Computed values

[r2SCAN] rocksaline MgMoN₂, -1% uniaxial deformation along [0001]: unit cell dimension a = 2.913 Å, unit cell dimension c = 10.42 Å, ρ_calc = 6.430 g/cc, average nearest-neighbor distance = 2.121 Å, d_min(N–first shell) = 2.115 Å, distance from nitrogen to the furthest atom in its first coordination sphere = 2.140 Å; vs measured: unstrained MgMoN2 (P63/mmc): a = 2.924 Å (powder XRD)
[r2SCAN] AsGeLa₂Pd₂ (P6̄m2), external pressure of 2 GPa: unit cell dimension a = 4.349 Å, unit cell dimension c = 8.190 Å, ρ_calc = 7.899 g/cc, average nearest-neighbor distance = 2.750 Å
[r2SCAN] Pd₂W (Immm), biaxially strained by +3% in the (001) plane: unit cell dimension a = 2.835 Å, cell length b = 4.057 Å, unit cell dimension c = 8.050 Å, ρ_calc = 14.23 g/cc, average nearest-neighbor distance = 2.683 Å, d_min(Pd–first shell) = 2.683 Å
[r2SCAN] MnP-type PdSi, biaxially strained by -1% in the (001) plane: unit cell dimension a = 5.513 Å, cell length b = 3.420 Å, unit cell dimension c = 6.203 Å, ρ_calc = 7.640 g/cc, average nearest-neighbor distance = 2.431 Å, d_min(Si–first shell) = 2.431 Å; vs measured: PdSi (Pnma): a = 5.599, b = 3.381, c = 6.133 Å (diffraction, on the paper's own axes); unstrained PdSi (Pnma): density = 7.69 g/cm³